{"compound": "LaMnO3", "space_group": "Pm-3m", "system": "at 9 GPa", "method": "PBE", "average volume per atom [Å³/atom]": 11.3, "measured": "LaMnO3 (Pnma) at ambient pressure: volume = 12.12 Å³/atom (diffraction)"}
{"compound": "Nb2O5 (niobium pentoxide)", "space_group": "I4/mmm, #139", "method": "PBE+D2", "remark": "doubtful: it includes the strain energy of another functional's geometry", "ΔE relative to Pmm2 [meV/atom]": 136.2}
{"compound": "CSi3", "space_group": "R3m, #160", "method": "PET-MAD-S 1.6 (machine-learned potential)", "lowest q = 0 optical phonon frequency ν_opt (minus sign if imaginary) [1/cm]": 164.3}
{"compound": "cubic potassium hexachlorostannate", "system": "+0.75% equibiaxial strain in (001)", "method": "PET-MAD-S 1.6 (machine-learned potential)", "lowest q = 0 optical phonon frequency ν_opt (minus sign if imaginary) [1/cm]": -44.28}
{"compound": "Ni7Au", "space_group": "P4/mmm", "method": "SevenNet-l3i5 (machine-learned potential)", "average volume per atom [Å³/atom]": 11.7}
{"compound": "D022 niobium trialuminide", "space_group": "I4/mmm, #139", "system": "P = 6 GPa", "method": "PET-OMAD-S (machine-learned potential)", "average volume per atom [Å³/atom]": 15.0}
{"compound": "CoTa", "space_group": "Pm-3m, #221", "method": "LDA", "average volume per atom [Å³/atom]": 13.4}
{"compound": "HgInO", "space_group": "P4/mmm, #123", "method": "AM05", "E_form [eV atom⁻¹]": -0.08}
{"compound": "CuCl2", "space_group": "Fm-3m", "method": "GFN1-xTB (tight binding)", "density of states within about 0.2 eV of the Fermi energy [states/eV per atom]": 2.672, "avg. Fermi velocity v_F [10⁵ m/s]": 0.674}
{"compound": "HfO8Ti2Zr", "space_group": "Pmm2, #25", "system": "shear strain of +4.5% between the [001] and [010] directions", "method": "GW (G0W0 from PBE)", "computed min. direct gap [eV]": 3.942}
{"compound": "AsCdClHg", "space_group": "P3m1, #156", "system": "P = 0.5 GPa", "method": "revPBE+D3(BJ)", "density of states within about 0.2 eV of the Fermi energy [states/eV per atom]": 0.159}
{"compound": "Cu3Co2Ni", "space_group": "P4/mmm", "method": "PBE", "magnetization M [μB/atom]": 0.60}
{"compound": "AlGa2N3", "space_group": "Immm, #71", "system": "under uniaxial strain of -0.5% in the [001] direction", "method": "r²SCAN+D3(BJ)", "computed E_gap [eV]": 1.95, "measured": "AlGa2N3 (alloy, P63mc): band gap = 4.09 eV (film, photoluminescence peak)"}
{"compound": "NiAs-type manganese antimonide", "system": "in the unit cell of MnBi", "method": "PBEsol", "magnetization M [μB/atom]": 1.69, "measured": "unstrained MnSb (P63/mmc): saturation moment per atom = 1.75 μB (0 K)"}
{"compound": "AgBGe", "space_group": "P63/mmc, #194", "method": "MACE-MPA-0 (machine-learned potential)", "remark": "doubtful: it relaxed to a cell whose proportions differ from the given one's by over 8%", "stiffness matrix element C44 [GPa]": 5.37}
{"compound": "S3TeW2", "space_group": "P3m1, #156", "method": "LDA", "remark": "doubtful: it includes the strain energy of another functional's geometry", "E_form [eV atom⁻¹]": -0.75}
{"compound": "Pb6SSe2Te3", "space_group": "C2/m, #12", "system": "+1.2% equibiaxial strain in (001)", "method": "LDA", "remark": "doubtful", "harmonic average of the effective mass of holes over crystal directions [m_0]": 0.098}
{"compound": "W3MoSe8", "space_group": "Pmm2", "system": "+0.8% uniaxial strain along [100]", "method": "LDA", "computed E_gap [eV]": 0.91}
{"compound": "TiO2 (titanium dioxide)", "space_group": "Pca21, #29", "system": "in the unit cell of ZrO2", "method": "PBE", "mean nearest-neighbour distance [Å]": 1.853, "mean distance d_avg of the 7 nearest atoms from the Ti site [Å]": 2.160}
{"compound": "Cd3SSeTe", "space_group": "I4mm, #107", "method": "PBEsol", "computed E_gap [eV]": 0.00}
{"compound": "Ga3AlN3P", "space_group": "P3m1", "method": "PBE", "lattice parameter a [Å]": 3.361, "cell parameter along the c axis [Å]": 11.17, "density ρ [g/cm^3]": 4.696, "mean nearest-neighbour distance [Å]": 1.995}
{"compound": "AlAsGa2P2", "space_group": "Imm2, #44", "method": "PET-OMAD-S (machine-learned potential)", "lowest q = 0 optical phonon frequency ν_opt (minus sign if imaginary) [1/cm]": 88.10}
{"compound": "KI", "system": "sheet, on the lattice of TlI", "method": "SCAN", "IP [eV]": 6.02}
{"compound": "TiCo2Ni", "space_group": "P4/mmm", "system": "-1.6% biaxial strain in the (100) plane", "method": "LDA", "magnetization M [μB/atom]": 0.27}